Simulation summary

- Zr4SiGe [Imma]: GAM formation enthalpy -0.62 eV/atom
- MgRh4Sr [#216]: r2SCAN+rVV10 average volume per atom 17.4 Å3/atom
- PtSSe [#156]: MN12-SX calculated band gap 0.77 eV
- ordered CaMnRhAs1.5P0.5 [#5]: DFT (r2SCAN) mean P–neighbor distance (5 nearest neighbors) 2.371 Å, mean As–neighbor distance (5 nearest neighbors) 2.463 Å
- BrS [#41], under 4 GPa: HSE06+D3 calculated band gap 2.70 eV
- AuK5O2S [#123]: MVS electron effective mass 0.93 m₀
- At3Ba4ClH4 [#107]: optB88-vdW formation enthalpy -1.46 eV/atom
- AlSiY [#63]: DFT-PBEsol average volume per atom 21.1 Å3/atom [experimental value: volume 19.57 Å³/atom (diffraction)]